TiV₃ (Fm3̄m)
functional: r²SCAN
shear modulus: 51 GPa
Young's modulus: 131 GPa

Li₃PaSe₄ (P2/c)
functional: r²SCAN
volume: 22.2 Å³ per atom

BaFeO₃ (Pm3̄m)
functional: GGA-PBEsol
shear modulus: 101 GPa
Young's modulus: 251 GPa

NbNiGe (Pnma), (012) surface, no spin
functional: r²SCAN
surface energy: 2.20 J/m²

Pd5InSi (P4/mmm), (100) surface
functional: r²SCAN
surface energy: 1.54 J/m²

As₂Fe₄Hf (P4₂/mnm)
functional: r²SCAN
calculated band gap: 0.00 eV

Mg₂Sn (P6̄2m)
functional: r²SCAN
density: 3.91 g/cm³
energy above competing phases: 79 meV/atom
cohesive energy: 2.41 eV/atom
states at Fermi level: 0.25 per eV per atom
measured: Mg2Sn (cubic, Fm-3m): density = 3.5 g/cm³

Ta2FeB2 (P4/mbm)
functional: r²SCAN
formation energy: -0.72 eV per atom

Mn₃O₆W (R3̄)
functional: r²SCAN+U
volume: 11.9 Å³ per atom
measured: volume = 11.96 Å³/atom (diffraction)

orthorhombic ClNaO₄
functional: r²SCAN
density: 2.57 g/cm³
energy above competing phases: 66 meV/atom
cohesive energy: 2.94 eV/atom
measured: density = 2.5 g/cm³ (orthorhombic, single crystal), cohesive energy = 2.818 eV per atom

BCu₂FeO₅ (P2₁/c)
functional: r²SCAN+U
magnetic moment: 0.00 μB per atom

Ba₂HIO (Cmme)
functional: diffusion Monte Carlo on cohesion (with LDA's fixed nodes)
cohesive energy by diffusion Monte Carlo: 4.12 eV per atom